{"formula": "B3 AlP", "case": "(110)-oriented surface, slab thickness = 5.8 Å", "xc": "LDA", "CBM depth below vacuum [eV]": 5.40}
{"formula": "InGaSe₂", "sg": "P3m1, #156", "case": "2D sheet, 3L", "xc": "PBE+D3(BJ)", "energy of cleavage [J/m^2]": 0.30}
{"formula": "Al2AsSb", "sg": "P3m1", "case": "neutral Sb vacancy, 36-atom cell, from the pure elements", "xc": "WC", "remark": "doubtful: it includes the strain energy of another functional's geometry", "formation energy E_f [eV]": 2.85}
{"formula": "Al₂NP", "sg": "P3m1, #156", "case": "neutral Al self-interstitial, 36 atoms per supercell", "xc": "PBE", "remark": "doubtful", "total spin magnetic moment of the cell [μ_B]": 0.481, "highest spin magnetic moment among all atomic sites [μ_B]": 0.012}
{"formula": "AlIn3P4", "sg": "P-43m", "case": "neutral In-on-Al antisite, 32-atom cell", "xc": "PBEsol", "calculated max. energy gap near EF [eV]": 1.105, "calculated highest occupied to lowest unoccupied eigenvalue gap [eV]": 1.105, "measured": "AlIn3P4 (alloy, P63mc): band gap = 2.05 eV (nanostructure, 300 K, cathodoluminescence)"}
{"formula": "hercynite (FeAl₂O₄)", "case": "Bi dopant on a Fe site, 1 in every 4 substituted", "xc": "HSE03", "total spin magnetic moment of the cell [μ_B]": 3.079, "highest spin magnetic moment among all atomic sites [μ_B]": 3.309}
{"formula": "white tin (Sn)", "case": "substitutional Al, with 12.5% aluminum", "xc": "r2SCAN", "near-Fermi-level density of states (DOS, window half-width ≈ 0.4 eV) [states/eV per atom]": 0.459}
{"formula": "Mg₂Bi", "sg": "Amm2, #38", "case": "(010)-oriented surface, slab thickness = 3.5 Å", "xc": "PBEsol", "remark": "doubtful", "E_vac − EF [eV]": 3.92}
{"formula": "Cd₈Zn₄Se₃S₅Te₄", "sg": "P1, #1", "xc": "revPBE+D3(BJ)", "remark": "doubtful: it includes the strain energy of another functional's geometry", "ΔE_mix vs. Cm Cd₂ZnSe₂Te and Cm Cd₂ZnS₂Te [meV per atom]": -0.816}
{"formula": "V₂MoRu", "sg": "Fm-3m, #225", "case": "neutral Mo on the Ru site, pure-element reservoirs, 32-atom supercell", "xc": "r2SCAN", "formation energy E_f [eV]": 0.54}
{"formula": "Na₃AsS₄", "sg": "P-42₁c, #114", "case": "(001)-oriented surface, slab thickness = 18.0 Å", "xc": "PBE", "IP [eV]": 5.91}
{"formula": "LiMg₂Ga", "sg": "Fm-3m, #225", "case": "(110)-oriented surface, slab thickness = 9.2 Å", "xc": "PBEsol", "calculated E_gap [eV]": 0.00}
{"formula": "dolomite-type MgCdC2O6", "sg": "R-3", "case": "Ga substituting for Mg, 1 in 4", "xc": "SCAN", "calculated max. energy gap near EF [eV]": 3.825, "calculated highest occupied to lowest unoccupied eigenvalue gap [eV]": 0.000}
{"formula": "NiAs-type CrTe", "sg": "P63/mmc", "case": "(11-20) surface, 8.1 Å film", "xc": "PBEsol", "near-Fermi-level density of states (DOS, window half-width ≈ 0.4 eV) [states/eV per atom]": 0.637, "electron spin polarization in an energy window around EF [%]": 41.62, "highest spin magnetic moment among all atomic sites [μ_B]": 3.510}
{"formula": "In₄GaAs₅", "sg": "R3m, #160", "case": "Te dopant on an As site (site 3 of 5), 1 in every 20 substituted", "xc": "PBEsol", "remark": "doubtful", "substitution energy [eV]": 0.14}
{"formula": "TiSnSe₄", "sg": "P2₁/m, #11", "case": "2D sheet, 2L", "xc": "LDA", "energy of cleavage [J/m^2]": 0.26}
{"formula": "theta-Al₂O₃", "case": "neutral Al-site vacancy (6-fold site), 30 atoms per supercell", "xc": "LDA", "total spin magnetic moment of the cell [μ_B]": 2.999, "highest spin magnetic moment among all atomic sites [μ_B]": 0.402}
{"formula": "SnSi3Ge4", "sg": "R3m", "case": "neutral Sn vacancy, 32-atom cell", "xc": "GFN1-xTB (tight binding)", "near-Fermi-level density of states (DOS, window half-width ≈ 0.4 eV) [states/eV per atom]": 0.285}
{"formula": "CoPd2Ni", "sg": "Pmmm", "case": "(110) surface, 8.5 Å film", "xc": "r2SCAN", "E_vac − EF [eV]": 4.81}
{"formula": "KHg₂", "sg": "Imma, #74", "case": "Sr dopant on a K site, 1 in every 8 substituted", "xc": "r2SCAN", "near-Fermi-level density of states (DOS, window half-width ≈ 0.4 eV) [states/eV per atom]": 0.485}
{"formula": "Cd4HgS5", "sg": "Cm", "case": "neutral S vacancy (site 1 of 5), 30-atom cell", "xc": "PBE", "calculated max. energy gap near EF [eV]": 0.794, "calculated highest occupied to lowest unoccupied eigenvalue gap [eV]": 0.794}
{"formula": "IrCuAl₄", "sg": "I422, #97", "case": "(100)-oriented surface, slab thickness = 12.1 Å", "xc": "PBE", "specific surface energy [J/m^2]": 1.48}
{"formula": "Zn₂SSe", "sg": "Pmc2₁, #26", "xc": "Stillinger-Weber (force field)", "volume per atom [Å^3/atom]": 21.5}
{"formula": "SnSiO₄", "sg": "C222₁, #20", "xc": "MACE-MPA-0 (machine-learned potential)", "volume per atom [Å^3/atom]": 17.9}